## ScIn2GaN4 (space group No. 65)
B1WC results
computed minimum direct energy gap: 1.921 eV

## Ba2LaTaO6 (space group C2/m), +1% uniaxial strain along [100], other dimensions held
HSE results
computed minimum direct energy gap: 5.145 eV

## C3H9ClSi (space group No. 11)
DD-r2SCANH results
computed minimum direct energy gap: 9.599 eV

## Sr2Ca2Bi2Se (space group No. 139), at 1 GPa
HSE results
computed minimum direct energy gap: 0.971 eV

## Li10SiP2Se12 (space group No. 105), ε = +1% along [100], all other strain components zero
r²SCAN results
computed minimum direct energy gap: 1.957 eV

## Bi2O2Se (space group I4/mmm), +2.25% shear strain between [001] and [100]
HSE results
computed minimum direct energy gap: 2.175 eV
total energy per atom referenced to zero strain: 0.330 meV atom⁻¹
shear component of the stress tensor: 0.267 GPa

## Bi2SnTeSe4 (space group No. 1)
GW (G0W0 from HSE06) results
computed minimum direct energy gap: 1.546 eV

## scheelite-type YVO4 (space group I41/a), -4.5% uniaxial strain along [001], other dimensions held
HSE results
computed minimum direct energy gap: 4.490 eV
total energy per atom referenced to zero strain: 18.98 meV atom⁻¹
longitudinal stress in uniaxial tension (+) or compression (−): -11.71 GPa
experimental value: unstrained YVO4 (I41/amd): optical gap = 3.7 eV (powder, 295 K, inflection point of the photoluminescence excitation edge)

## Be2SnGeSb4 (space group No. 82)
HSE results
computed minimum direct energy gap: 0.823 eV

## Cs3AgH4 (space group Imm2)
N12-SX results
computed minimum direct energy gap: 2.991 eV

## C4H4N8 (space group P21/c), at 1.5 GPa
DD-RSH-CAM results
computed minimum direct energy gap: 4.919 eV

## sulfurous anhydride (space group No. 41), [010] axis strained uniaxially by -2%
r2SCAN+D3(BJ) results
computed minimum direct energy gap: 3.628 eV